DFT results

face-centered cubic ruthenium; LDA; volume: 13.2 Å³ per atom [measured: Ru (P63/mmc): volume 13.55 Å³/atom (diffraction)]
CdZn4Se5 in I-4m2, -2% biaxial strain in the (100) plane; PBE+D3; volume: 23.5 Å³ per atom
B1 cesium fluoride; PBE+SOC; volume: 27.8 Å³ per atom [measured: volume 27.11 Å³/atom (diffraction)]
N$_{6}$Ta$_{2}$Ti$_{3}$V in Amm2; r²SCAN; volume: 9.8 Å³ per atom